When orthorhombic Cu2SrLi4 (Cmmm, no. 65) is calculated with DFT (r2SCAN), the formation energy per atom is 0.01 eV atom⁻¹.
When tetragonal SnBe2GeP4 (I-4, no. 82) is calculated with DFT (r2SCAN), the formation energy per atom is -0.30 eV atom⁻¹.
In the lab, InNi (P6/mmm) shows a formation enthalpy of -47.3 kJ/mol, or -0.245 eV per atom (at 298 K). When delta-InNi (Pm-3m, no. 221) is calculated with DFT (r2SCAN), the formation energy per atom is -0.11 eV atom⁻¹.
We ran DFT (r2SCAN) on monoclinic Ir8TaAs23 (Pm, no. 6) and found that its formation energy per atom is -0.43 eV atom⁻¹.
We ran r2SCAN+rVV10 on orthorhombic VCdCuO4 (Cmcm, no. 63) and found that its formation energy per atom is -1.82 eV atom⁻¹.
When orthorhombic Sn3Ag2Sr2 (Cmcm, no. 63) is calculated with r2SCAN+rVV10, the formation energy per atom is -0.52 eV atom⁻¹.
In the lab, Sr3(AsO4)2 (R-3m) shows a formation enthalpy of -800.7 kcal/mol (single crystal, 298 K). When rhombohedral strontium arsenate (R-3m, no. 166) is calculated with hybrid DFT (HSE06), the formation energy per atom is -2.37 eV atom⁻¹.
When rhombohedral BiDyTe3 (R3m, no. 160) is calculated with HSE06+D3, the formation energy per atom is -0.93 eV atom⁻¹.
We ran r2SCAN+U on LiNi3O4 (C2/m) and found that its formation energy per atom is -1.37 eV atom⁻¹.
We ran r2SCAN+rVV10 on rhombohedral CdPt2Cs2 (R-3m, no. 166) and found that its formation energy per atom is -0.21 eV atom⁻¹.
When orthorhombic Zn2CuBa (Cmcm, no. 63) is calculated with DFT (r2SCAN), the formation energy per atom is -0.19 eV atom⁻¹.
When monoclinic barium tellurate (P2_1/c, no. 14) is calculated with DFT (r2SCAN), the formation energy per atom is -1.95 eV atom⁻¹.
We ran DFT (r2SCAN) on orthorhombic IrZrGe (Pnma, no. 62) and found that its formation energy per atom is -0.97 eV atom⁻¹.
When monoclinic CrP2O7 (P2_1, no. 4) is calculated with r2SCAN+rVV10, the formation energy per atom is -2.29 eV atom⁻¹.
When SrCN2 (phase not stated) is measured, the formation enthalpy is -72.5 kcal/mol (298 K). We ran r2SCAN+rVV10 on α-SrCN2 (Pnma) and found that its formation energy per atom is -1.01 eV atom⁻¹.
We ran DFT (r2SCAN) on rhombohedral Al13Ni3 (R3c, no. 161) and found that its formation energy per atom is -0.21 eV atom⁻¹.
When orthorhombic Mo2WNb2 (Cmcm, no. 63) is calculated with DFT (r2SCAN), the formation energy per atom is -0.10 eV atom⁻¹.
When CoRu11O48 (P1) is calculated with r2SCAN+rVV10, the formation energy per atom is -0.61 eV atom⁻¹.
When Zn2AlO2N (Cmc21) is calculated with DFT (r2SCAN), the formation energy per atom is -1.69 eV atom⁻¹.
We ran r2SCAN+rVV10 on monoclinic Bi3CaO6 (C2/c, no. 15) and found that its formation energy per atom is -1.64 eV atom⁻¹.
We ran HSE06+D3 on trigonal BiSiTe3 (P-31m, no. 162) and found that its formation energy per atom is -0.20 eV atom⁻¹.
We ran DFT (r2SCAN) on trigonal Al7Zn5 (P-3m1, no. 164) and found that its formation energy per atom is 0.02 eV atom⁻¹.
When Zr2RhCu (Fm-3m) is calculated with DFT (r2SCAN), the formation energy per atom is -0.45 eV atom⁻¹.
We ran DFT (r2SCAN) on La2Pt6Al (R-3m) and found that its formation energy per atom is -1.06 eV atom⁻¹.